DFT results

[PET-OMAD-S+D3(BJ) (machine-learned potential)] InGaN2 (R-3m, rhombohedral): volume = 10.8 Å³ per atom
[WC] cubic Rb2KFeF6: volume = 17.0 Å³ per atom; vs experiment: volume 17.44 Å³/atom (293 K, diffraction)
[DFT (LDA)] Ni2GeSi (Pmn2_1, orthorhombic): volume = 12.1 Å³ per atom
[PET-OMAD-S (machine-learned potential)] GaB5P3As3 (P3m1, trigonal), +1% strain applied along the [0001] axis: volume = 13.8 Å³ per atom
[PBE+D3] 1T-SnSe2 (P-3m1): volume = 26.9 Å³ per atom; vs experiment: volume 25.73 Å³/atom (diffraction)
[rev-vdW-DF2] Ge2InSbTe5 (P-3m1, trigonal): volume = 29.8 Å³ per atom
[DFT-PBEsol] Fe4RhCo3 (P4/mmm), at 3 GPa: volume = 11.4 Å³ per atom
[DFT-PBEsol] Al3N2P (P3m1): volume = 13.2 Å³ per atom
[DFT-PBE] Pb3CdS4 (R-3m, rhombohedral), (0001) plane strained biaxially by +2%: volume = 25.9 Å³ per atom
[DFT (LDA)] VSnS2Se2 (P3m1, trigonal), (0001) plane strained biaxially by -1.6%: volume = 20.3 Å³ per atom
[GFN1-xTB (tight binding)] BN (P-6m2, hexagonal), starting prototype: WC: volume = 6.1 Å³ per atom; vs experiment: BN (F-43m): volume 5.91 Å³/atom (diffraction)
[PET-OMat-S (machine-learned potential)] Ta3W2Ru5 (P2/m, monoclinic): volume = 15.6 Å³ per atom
[DFT (LDA)] In2PI (P-6m2): volume = 35.4 Å³ per atom
[PET-MAD-S 1.6 (machine-learned potential)] PbGe7 (Amm2, orthorhombic): volume = 25.3 Å³ per atom
[DFT (LDA)] VPt2Si3 (Pmc21), +1% biaxial strain in the (001) plane: volume = 14.1 Å³ per atom
[rev-vdW-DF2] ZrTi3O8 (P-4m2, tetragonal), (110) plane strained biaxially by -1.2%: volume = 12.1 Å³ per atom
[DFT-PBE] SbAlPAs (R3m, rhombohedral): volume = 28.7 Å³ per atom
[DFT-PBE] KLiNb2S6 (R32, rhombohedral): volume = 21.5 Å³ per atom
[DFT-PBEsol] Mn6ZnSnC2 (P4/mmm), +2.4% uniaxial strain along [100]: volume = 11.3 Å³ per atom
[PET-OMAD-S (machine-learned potential)] InGa3NSb3 (R3m, rhombohedral): volume = 24.5 Å³ per atom
[DFT-r2SCAN] ScInN2 (P4/mmm), +2.4% uniaxial strain along [110]: volume = 12.2 Å³ per atom
[DFT-PBEsol] rock-salt ScS, (001) plane strained biaxially by -1%: volume = 16.8 Å³ per atom; vs experiment: unstrained ScS (Fm-3m): volume 17.23 Å³/atom (diffraction)
[PBE+D3] K3TeF (Pm-3m), +1.2% biaxial strain in the (001) plane (remark: doubtful): volume = 29.5 Å³ per atom
[DFT-r2SCAN] GaAl2AsSb2 (Imm2), at 1.5 GPa: volume = 26.4 Å³ per atom